DFT results

Compound & Symmetry & Case & Functional & Volume [Å³ per atom] & experiment \\
\hline
L12 CoPt₃ & - & under biaxial strain of +3% in the (001) plane & PET-OMat-S (machine-learned potential) & 15.0 & unstrained CoPt3 (Pm-3m): volume = 14.06 Å³/atom (diffraction) \\
SrCd₃S₄ & P4/mmm & - & PET-OMAD-S (machine-learned potential) & 21.5 & - \\